First-principles data

r2SCAN+U gives Pr2CuFeO6 (P21/c) (remark: 4f levels left out) a calculated VBM–CBM gap of 0.71 eV.

DFT (r2SCAN) predicts that Al₄InCuS₈ (F-43m) has an electronic dielectric permittivity εel (r2SCAN meta-GGA) of 6.35.

DFT (r2SCAN) predicts that Ti₄BN₂ (Cmcm) has an average volume per atom of 11.0 Å³ per atom.

Eliashberg theory (on r2SCAN's linear response, with PBEsol's spin-orbit correction) predicts that MoHfN (P4/nmm) has a Sommerfeld constant from r2SCAN with any spin-orbit coupling correction included of 3.25 mJ/(mol K²), an anisotropic Migdal–Eliashberg critical temperature Tc (r²SCAN, SOC-corrected where applicable) of 0.4 K, an electron-phonon interaction constant λ of 0.369, an isotropic Eliashberg Tc (r2SCAN, SOC-corrected where applicable) of 0.2 K, an intrinsic London penetration depth from r²SCAN, with any correction for spin-orbit coupling of 46 nm and a ξ_clean (r²SCAN, incl. spin-orbit coupling correction, if any) of 2567 nm.

HSE06+D3 predicts that antimony selenide (Sb₂Se₃) (Pnma) has an average volume per atom of 25.6 Å³ per atom. Experiment gives Sb2Se3 (Pnma) a volume of 27.09 Å³/atom (diffraction).

HSEsol, of the electrons alone, at long wavelengths gives Zn₂TeSe (P-4m2) a double refraction of 0.001 and an index of refraction (n) of 2.619.

DFT (r2SCAN) gives a SnNi₂Ca(0001) slab (P6₃/mmc) (no spin) an electron work function of 2.02 eV.

Boltzmann equation in r2SCAN+U gives α-copper(II) orthovanadate a proportion of κ_lat carried by intermode tunnelling at 300 K calculated with r2SCAN+U of 15.01 % and a mean relative phonon linewidth at 300 K (r2SCAN+U) of 3.9 %.

r2SCAN, intrinsic part, bands filled at 300 K predicts that Ta₄CN (C2/m) has a r2SCAN spin Hall conductivity with spin polarization parallel to the spin current of 49 ħ/e S/cm and a spin-Hall conductivity (SHC) at the r²SCAN level of -643 ħ/e S/cm.

r2SCANh predicts that MgBe2Te3 (Cc) has an average volume per atom of 25.9 Å³ per atom.

r2SCAN+DMFT at 600 K with a fixed double counting, paramagnetic, with an assumed rate for phonons gives hexagonal NiMnGe a DMFT-calculated specific electrical resistance at 600 K of 199 μΩ cm and a Seebeck coefficient S of the paramagnetic phase at T = 600 K from DMFT of 5 μV/K.

DFT (r2SCAN) predicts that an AlCu₂Si₂(210) slab (P4/nmm) has a surface energy per unit area of 0.86 J/m^2.

r2SCAN+DMFT at 600 K with a fixed double counting gives CuCoY (Imma) (double counting: fixed, bands: r2scan, kelvin: 600, wavelength: 5000) a calculated paramagnetic-state gap in the dynamical mean-field theory calculation of optical properties of 0.0 eV, a reflectivity at 5000 nm (DMFT) of 85 %, an optical absorption coefficient α at λ = 5000 nm (DMFT) of 29.4 per μm, a DMFT optical spectral weight below 0.5 eV relative to band theory of 98 %, a solar absorptance αs of a planar surface (DMFT) of 35.9 % and a DMFT-calculated visible light transmission (VLT) through a 10 nm metal layer of 21 %.

r2SCAN+rVV10 gives sulphotsumoite (Bi₃Te₂S) a bulk modulus B of 33 GPa.

DFT (r2SCAN) gives Nb₂KS₄ (Imm2) a mass density of 3.67 g cm⁻³, a decomposition energy ΔEd (compound minus competing phases) of 25 meV/atom, a cohesive energy (E_coh) of 5.08 eV atom⁻¹ and a total density of states (TDOS) at EF of 0.38 per eV per atom.

r2SCAN+U gives LiNiCoF6 (P42nm) a calculated direct band gap of 1.99 eV.

r2SCAN+rVV10 gives PtCo₃Te₈ (C2/m) an average volume per atom of 23.2 Å³ per atom.

strained cells' stresses (r2SCAN+rVV10) predicts that Cu₂SiSe₃ (Cc) has a longitudinal elastic constant cl (input to AMSET) of 118 GPa.

DFT (r2SCAN) predicts that CuCaP (P6₃/mmc) has a magnetic moment of 0.00 Bohr magnetons per atom.

DFT (r2SCAN) predicts that Sc₄Sr₃O₉ (R3) has a bulk modulus B of 136 GPa.

DFT (r2SCAN) gives BeHg₂MgO₄ (I-42m) a mass density of 8.19 g cm⁻³, a decomposition energy ΔEd (compound minus competing phases) of 202 meV/atom and a cohesive energy (E_coh) of 3.70 eV atom⁻¹.

DFT (r2SCAN) predicts that CsCl-type RuYb has a magnetic moment of 0.00 Bohr magnetons per atom.

r2SCAN+rVV10 predicts that an InNiLi₂(110) slab (F-43m) (no spin) has a surface energy per unit area of 1.11 J/m^2.

G0W0@r2SCAN gives Pt2In3 (P-3m1) an inelastic lifetime τ of 2 eV electrons in the G0W0 approximation of 16.5 fs, an electron inelastic mean free path λ at 2 eV in the G0W0 approximation of 13.5 nm, an electron inelastic mean free path λ at 5 eV in the G0W0 approximation of 3.39 nm, a G0W0 hole lifetime at 2 eV of 15.7 fs and a hole λ_inel (2 eV, G₀W₀) of 8.4 nm.

PBE0 predicts that barium antimonate (BaSb₂O₆) (P-31m) has a calculated VBM–CBM gap of 5.68 eV.

r2SCAN+U predicts that CoMgO₂ (P2₁/m) has a mean free path at which the normalized cumulative κph reaches 0.5 at 300 K in r²SCAN+U BTE calculations of 58.9 nm, a Γ_4ph/Γ_total of heat-carrying phonons at 300 K (r2SCAN+U, BTE) of 5.0 % and a Δκ_lat/κ_lat on full isotopic enrichment of every element (r2SCAN+U, 300 K) of 1.2 %.

DFT (r2SCAN) gives a Na₂MgC₂O₆(0001) slab (R-3) a valence band maximum below the vacuum level of 4.97 eV.

DFT (r2SCAN) predicts that SmB3O6 (C2/c) has a formation enthalpy of -2.97 eV atom⁻¹.

DFT (r2SCAN) predicts that potassium scandium molybdate (KScMo₂O₈) (P-3m1) has a modulus of rigidity (G) of 20 GPa and a Young's modulus of 51 GPa.

DFT (r2SCAN) gives SnMg₂GeP₄ (I-4) an electronic dielectric permittivity εel (r2SCAN meta-GGA) of 8.27.

DFT (r2SCAN) gives LuLiTe₂ (P3m1) a mass density of 5.97 g cm⁻³, a decomposition energy ΔEd (compound minus competing phases) of 23 meV/atom and a cohesive energy (E_coh) of 4.05 eV atom⁻¹.

the Wannier-Mott model (on r2SCAN's masses and permittivity) predicts that gallium(II) sulfide (GaS) (R-3m) (remark: by the Wannier-Mott model) has a calculated excitonic binding energy entering the optical bandgap of 0.06 eV.